{"compound": "Mg3ZnSeS2Te", "space_group": "C2, no. 5", "method": "hybrid DFT (HSE06)", "density [g/cm3]": 3.379, "average nearest-neighbor distance [Å]": 2.485, "cell length a [Å]": 8.258, "b-axis lattice constant [Å]": 23.31, "lattice constant c [Å]": 5.873, "conventional unit cell angle β [degrees]": 134.7}
{"compound": "Sc4AgMg2In", "space_group": "R-3m, no. 166", "method": "PET-OMat-S (machine-learned potential)", "remark": "without LO-TO splitting", "highest-frequency Γ mode without LO–TO splitting [1/cm]": 254}
{"compound": "Ru3ZnSi2", "space_group": "P4/mmm, no. 123", "method": "PET-OMat-S (machine-learned potential)", "mean atomic volume [A^3/atom]": 13.0}
{"compound": "YGaCO", "space_group": "R-3m, no. 166", "method": "DFT (r2SCAN)", "density [g/cm3]": 5.664, "average nearest-neighbor distance [Å]": 2.096, "cell length a [Å]": 3.476, "lattice constant c [Å]": 31.38, "mean first-shell distance at the Ga site [Å]": 1.930}
{"compound": "Cs2InH5", "space_group": "P4/mmm, no. 123", "method": "mTASK", "remark": "doubtful: the differences between the cells may be largely numerical noise or rounding", "harmonic mean of the directional hole effective masses [m0]": 1.432}
{"compound": "InAu2Sb", "space_group": "P4/mmm, no. 123", "system": "+1% uniaxial strain parallel to [100]", "method": "DFT (r2SCAN)", "mean atomic volume [A^3/atom]": 23.1}
{"compound": "Sb3Se4", "space_group": "R-3m, no. 166", "method": "TASK", "DOS within ~0.2 eV of EF [states/eV per atom]": 0.382}
{"compound": "CoPd", "space_group": "Pmma, no. 51", "system": "under biaxial strain of +3% in the (001) plane, other dimensions fixed", "method": "MS2", "DOS within ~0.2 eV of EF [states/eV per atom]": 0.648, "Fermi-surface average of vF [10⁵ m/s]": 4.135, "near-EF spin polarization [%]": -55.65, "largest local magnetic moment (spin contribution) [μ_B]": 2.054, "lab value": "unstrained CoPd (phase not stated): ordered moment 1.97 μB (for Co, neutron diffraction)"}
{"compound": "Ti3MoC3N", "space_group": "R3m, no. 160", "system": "(10-10)-plane biaxial strain: -1.5%", "method": "DFT (PBEsol)", "mean atomic volume [A^3/atom]": 9.6}
{"compound": "CuIrAl10", "space_group": "Pmmm, no. 47", "system": "shear strain of +6.75% between the [010] and [001] directions", "method": "DFT (r2SCAN)", "DOS within ~0.4 eV of EF [states/eV per atom]": 0.315, "energy relative to the unstrained structure [meV/atom]": 9.378, "shearing stress [GPa]": 3.062}
{"compound": "Ta2MoPd9", "space_group": "P4/mmm, no. 123", "method": "MVS", "magnetic moment [Bohr magnetons per atom]": 0.35}
{"compound": "Ni2Cu7", "space_group": "P-31m, no. 162", "method": "PBEsol+SOC", "DOS within ~0.2 eV of EF [states/eV per atom]": 0.519}
{"compound": "MnIr3Al2", "space_group": "P-3m1, no. 164", "system": "P = 5 GPa", "method": "PET-OMat-S (machine-learned potential)", "mean atomic volume [A^3/atom]": 13.6}
{"compound": "CuAgB2Se4", "space_group": "I-4, no. 82", "system": "(001)-plane biaxial strain: +1.5%", "method": "DFT (r2SCAN)", "energy relative to the unstrained structure [meV/atom]": 2.436, "average in-plane stress (tensile positive) [GPa]": 1.455}
{"compound": "Sb3Ga3P2As4", "space_group": "P3m1, no. 156", "method": "PET-MAD-S 1.6 (machine-learned potential)", "remark": "doubtful: it relaxed to a cell whose proportions differ from the given one's by over 8%; without LO-TO splitting", "highest-frequency Γ mode without LO–TO splitting [1/cm]": 342}
{"compound": "Ag2CdSiS2Se2", "space_group": "C2", "system": "-0.8% biaxial strain in the (001) plane", "method": "hybrid DFT (HSE06)", "maximum first-shell bond length around cadmium [Å]": 2.669}
{"compound": "Pt3PdS8", "space_group": "R-3m, no. 166", "method": "rev-vdW-DF2", "formation enthalpy [eV atom⁻¹]": -0.42}
{"compound": "VMnFeIn", "space_group": "F-43m, no. 216", "system": "lattice fixed to that of VMnFeAl", "method": "DFT (PBEsol)", "average nearest-neighbor distance [Å]": 2.462, "⟨d⟩ from the In site to its 8 NNs [Å]": 2.462}
{"compound": "Lu4AsTe3", "space_group": "Cmmm, no. 65", "method": "MS-B86bl", "DOS within ~0.2 eV of EF [states/eV per atom]": 0.383}
{"compound": "RuNi4", "space_group": "Immm, no. 71", "method": "DFT (r2SCAN)", "cell length a [Å]": 2.523, "b-axis lattice constant [Å]": 3.542, "lattice constant c [Å]": 12.43, "density [g/cm3]": 10.04, "average nearest-neighbor distance [Å]": 2.456}
{"compound": "Sr2OsBiO6", "space_group": "R-3", "method": "MACE-MPA-0 (machine-learned potential)", "isotropic shear modulus μ (Hill approximation) [GPa]": 38.38, "Young's modulus (Voigt–Reuss–Hill average) [GPa]": 104.3, "c11 [GPa]": 203.6, "c12 [GPa]": 112.0, "c13 [GPa]": 84.56, "c33 [GPa]": 157.9}
{"compound": "Ca6SnSiO2", "space_group": "P4/mmm", "method": "hybrid DFT (HSE06)", "calculated electronic band gap [eV]": 0.44}
{"compound": "Mg4Zn3CdS8", "space_group": "C2, no. 5", "method": "hybrid DFT (HSE06)", "⟨d⟩ from the S site to its 4 NNs [Å]": 2.426}
{"compound": "Ba2CdS3", "space_group": "Pnma, no. 62", "method": "rev-vdW-DF2", "mean atomic volume [A^3/atom]": 28.7, "lab value": "volume 27.77 Å³/atom (diffraction)"}
{"compound": "BiNi2GaO6", "space_group": "R3, no. 146", "system": "under biaxial strain of -3.6% in the (11-20) plane, other dimensions fixed", "method": "DFT (r2SCAN)", "largest local magnetic moment (spin contribution) [μ_B]": 1.458, "energy relative to the unstrained structure [meV/atom]": 34.58, "average in-plane stress (tensile positive) [GPa]": -15.82}
{"compound": "Mg6Te5Se", "space_group": "C2/m, no. 12", "system": "shear strain of +3.6% between the [001] and [010] directions", "method": "M05", "calculated electronic band gap [eV]": 1.86}
{"compound": "Co2Ir2CuRu2", "space_group": "Pm, no. 6", "system": "lattice fixed to that of Co2Ni2CuRu2", "method": "DFT (r2SCAN)", "DOS within ~0.4 eV of EF [states/eV per atom]": 0.909, "near-EF spin polarization [%]": -16.44, "largest local magnetic moment (spin contribution) [μ_B]": 1.998}
{"compound": "Sn5CdSe6", "space_group": "C2/m, no. 12", "system": "lattice fixed to that of Sn5GeSe6", "method": "hybrid DFT (HSE06)", "calculated minimum vertical band gap [eV]": 0.354}
{"compound": "C4F6", "space_group": "R-3m, no. 166", "method": "r2SCANh", "calculated minimum vertical band gap [eV]": 7.431}
{"compound": "SnGeS2Se2", "space_group": "Cm", "system": "-1% biaxial strain in the (100) plane", "method": "AK13", "harmonic mean of the directional hole effective masses [m0]": 0.964}
{"compound": "Fe5Si7", "space_group": "I4mm, no. 107", "system": "under biaxial strain of -3% in the (001) plane, other dimensions fixed", "method": "DFT (PBEsol)", "magnetic moment [Bohr magnetons per atom]": 0.15}
{"compound": "bismuth diselenide", "space_group": "C2/m, no. 12", "system": "-3.6% uniaxial strain parallel to [010]", "method": "rev-vdW-DF2", "mean atomic volume [A^3/atom]": 27.2}